rhombohedral ScCd3AlO6 (R3m), under 8 GPa by MACE-MPA-0 (machine-learned potential) → mean atomic volume 13.0 A^3/atom
orthorhombic Ru2PdPtO8 (Immm) by DFT-LDA → mean atomic volume 10.3 A^3/atom
monoclinic Zn2Cd2Se3Te (Pm) by AM05 → mean atomic volume 27.3 A^3/atom
tetragonal Zr4Ta4CuAu3 (I4mm) by r2SCAN+D3(BJ)-ATM → mean atomic volume 18.6 A^3/atom
zinc-blende GaAs (F-43m) by GFN1-xTB (tight binding) → mean atomic volume 24.1 A^3/atom [lab value: volume 22.59 Å³/atom (diffraction)]
trigonal HfSn3SSe7 (P3m1), +2.4% equibiaxial strain in (0001) by rVV10 → mean atomic volume 26.9 A^3/atom
trigonal Na3In3SeS5 (P31m) by r2SCAN meta-GGA → mean atomic volume 21.7 A^3/atom
triclinic AgZnAlTe3 (P1) by r2SCAN meta-GGA → mean atomic volume 30.0 A^3/atom
cubic LiAsF6 (Fm-3m) by r2SCAN+D3(BJ)-ATM → mean atomic volume 13.0 A^3/atom
tetragonal MgScZnPt (P4mm) by DFT-LDA → mean atomic volume 16.5 A^3/atom
trigonal LaZrNi2Ge2 (P-3m1) by SevenNet-0 (machine-learned potential) → mean atomic volume 18.5 A^3/atom
tetragonal Y4AgAl3 (I4/mmm) by PET-OMat-S (machine-learned potential) → mean atomic volume 23.8 A^3/atom
rhombohedral Al2CO (R-3m), +2% equibiaxial strain in (11-20) by GGA-PBEsol → mean atomic volume 10.3 A^3/atom
monoclinic Mg2CdSc6In3 (C2/m) by r2SCAN meta-GGA → mean atomic volume 22.3 A^3/atom
orthorhombic InAlPAs (Pmm2), -1.5% uniaxial strain parallel to [001] by DFT-LDA → mean atomic volume 23.4 A^3/atom
Al2B2P3Sb (R3m) by GGA-PBEsol → mean atomic volume 17.6 A^3/atom
tetragonal LaPdMnGe2 (I-4m2), +2% equibiaxial strain in (110) by SevenNet-0 (machine-learned potential) → mean atomic volume 19.8 A^3/atom
ZrTi2AgN (P4/mmm) by PET-OMAD-S (machine-learned potential) → mean atomic volume 14.9 A^3/atom
hexagonal W3Ta2C5 (P-6m2) by r2SCAN-L → mean atomic volume 10.9 A^3/atom
tetragonal Mg4Au3Ga (P4/mmm) by r2SCAN+SOC → mean atomic volume 17.7 A^3/atom
orthorhombic In3AlAs2Sb2 (Cmm2), -1% uniaxial strain parallel to [010] by SevenNet-l3i5 (machine-learned potential) → mean atomic volume 31.1 A^3/atom
hexagonal MoS3 (P63) by GGA-PBEsol → mean atomic volume 20.0 A^3/atom
hexagonal HfWRuC (P-6m2) by OFR2 → mean atomic volume 13.7 A^3/atom
orthorhombic InGa2P3 (Cmc21), -1.2% equibiaxial strain in (100) by GGA-PBEsol → mean atomic volume 21.4 A^3/atom